Calculated properties

At the PBE+D3(BJ) level, MgBrI [P3m1] (+0.8% uniaxial strain along [11-20]) shows a lowest zone-centre optic mode frequency (negative when imaginary) of 77.84 cm-1.
At the PBE level, Sn3C2Ge [No. 119] shows a lowest zone-centre optic mode frequency (negative when imaginary) of 61.22 cm-1.
According to PET-OMAD-S (machine-learned potential), ZrSi3C4 [No. 156] has a lowest zone-centre optic mode frequency (negative when imaginary) of -72.97 cm-1.
At the GFN1-xTB (tight binding) level, SnGe3 [No. 115] (+2% biaxial strain in (100), no Poisson relaxation) shows a lowest zone-centre optic mode frequency (negative when imaginary) of 57.47 cm-1.
At the MACE-MPA-0+D3(BJ) (machine-learned potential) level, HfSeTe [No. 10] (under uniaxial strain of -1.2% in the [100] direction) shows a lowest zone-centre optic mode frequency (negative when imaginary) of 53.21 cm-1.
According to PBEsol, InGa2Sb2As [No. 44] (keeping the InAl2Sb2As lattice) has a lowest zone-centre optic mode frequency (negative when imaginary) of 52.65 cm-1.
According to GFN1-xTB (tight binding), hexagonal diamond Sn [No. 194] (biaxially strained by -1% in the (11-20) plane) has a lowest zone-centre optic mode frequency (negative when imaginary) of 18.55 cm-1.
According to PBEsol, hexagonal La2O3 [P-3m1] (-1.6% biaxial strain in the (0001) plane) has a lowest zone-centre optic mode frequency (negative when imaginary) of 103.4 cm-1.
At the PBEsol level, NbNO5 [No. 129] shows a lowest zone-centre optic mode frequency (negative when imaginary) of -94.39 cm-1, a relative permittivity εr (electronic contribution, averaged over directions) of 5.643, a polarization-averaged long-wavelength refractive index of 2.376 and a signed birefringence (nε − nω) of 0.150.
At the PET-OMat-S (machine-learned potential) level, a nanosheet of AlN (strained -1.6% along both in-plane axes) shows a lowest zone-centre optic mode frequency (negative when imaginary) of 358.7 cm-1.
According to PET-OMAD-S (machine-learned potential), Li2AuGa [F-43m] (at 5 GPa) has a lowest zone-centre optic mode frequency (negative when imaginary) of 156.4 cm-1.
At the PBEsol level, GeSi3 [R3m] (+2% biaxial strain in the (0001) plane, other dimensions held) shows a lowest zone-centre optic mode frequency (negative when imaginary) of 91.40 cm-1.
According to r2SCAN, cinnabar HgTe (at p = 2 GPa) has a lowest zone-centre optic mode frequency (negative when imaginary) of 25.09 cm-1.
At the MACE-MPA-0+D3(BJ) (machine-learned potential) level, MgAl2HfO6 [No. 155] shows a lowest zone-centre optic mode frequency (negative when imaginary) of -192.0 cm-1.
At the PET-OMat-S (machine-learned potential) level, gray antimony (Sb) (biaxially strained by -2.4% in the (0001) plane) shows a lowest zone-centre optic mode frequency (negative when imaginary) of 120.9 cm-1.
At the PBE+D3(BJ) level, 2H-SnS2 [P-3m1] (-2.4% biaxial strain in the (0001) plane) shows a lowest zone-centre optic mode frequency (negative when imaginary) of 205.8 cm-1 and a relative permittivity εr (electronic contribution, averaged over directions) of 7.806. Experimentally, unstrained SnS2 (P-3m1) has an electronic permittivity of 7.6 (in the basal plane).
At the LDA level, α-SnO [P4/nmm] shows a lowest zone-centre optic mode frequency (negative when imaginary) of 115.7 cm-1.
At the PET-OMat-S (machine-learned potential) level, Ga3P2As [No. 156] (under uniaxial strain of +2.25% in the [0001] direction) shows a lowest zone-centre optic mode frequency (negative when imaginary) of 61.52 cm-1.
At the SevenNet-0 (machine-learned potential) level, α-Ti [No. 194] shows a lowest zone-centre optic mode frequency (negative when imaginary) of 58.16 cm-1.
At the PBEsol level, MgCdTe2 [P3m1] (+0.75% biaxial strain in the (0001) plane) shows a lowest zone-centre optic mode frequency (negative when imaginary) of 31.37 cm-1.
According to PET-OMat-S (machine-learned potential), In2AlSb3 [No. 119] (+1% biaxial strain in (001), no Poisson relaxation) has a lowest zone-centre optic mode frequency (negative when imaginary) of 40.80 cm-1.
At the PBEsol level, CdHgTe2 [No. 115] (under uniaxial strain of +1% in the [100] direction) shows a lowest zone-centre optic mode frequency (negative when imaginary) of 24.77 cm-1.
According to MACE-MPA-0 (machine-learned potential), Sn2BiNbO6 [P4/mmm] has a lowest zone-centre optic mode frequency (negative when imaginary) of -220.8 cm-1.
According to PET-OMat-S (machine-learned potential), Cu3Au-type Ni3Mn has a lowest zone-centre optic mode frequency (negative when imaginary) of 211.1 cm-1.
According to PBE, cubic KTaO3 (remark: doubtful) has a lowest zone-centre optic mode frequency (negative when imaginary) of -53.40 cm-1.
At the MACE-MPA-0 (machine-learned potential) level, Mn3Co3Ni4 [P4mm] shows a lowest zone-centre optic mode frequency (negative when imaginary) of 67.01 cm-1.
At the PBE level, MnCo3 [No. 221] (keeping the IrCo3 lattice) shows a lowest zone-centre optic mode frequency (negative when imaginary) of 154.8 cm-1.
At the SevenNet-l3i5 (machine-learned potential) level, Lu2GaAlO6 [No. 8] shows a lowest zone-centre optic mode frequency (negative when imaginary) of 77.98 cm-1.
According to PBE, LaAgOS [No. 129] has a lowest zone-centre optic mode frequency (negative when imaginary) of 28.55 cm-1, a relative permittivity εr (electronic contribution, averaged over directions) of 6.967 and a polarization-averaged long-wavelength refractive index of 2.639.
According to LDA, rhombohedral KNbO3 (biaxially strained by +0.8% in the (0001) plane) has a lowest zone-centre optic mode frequency (negative when imaginary) of 122.7 cm-1.
According to AM05, L12-ordered Cu3Ag (biaxially strained by -2% in the (001) plane) has a lowest zone-centre optic mode frequency (negative when imaginary) of 143.2 cm-1.
At the MACE-MPA-0 (machine-learned potential) level, 2H-CuInO2 shows a lowest zone-centre optic mode frequency (negative when imaginary) of 32.99 cm-1.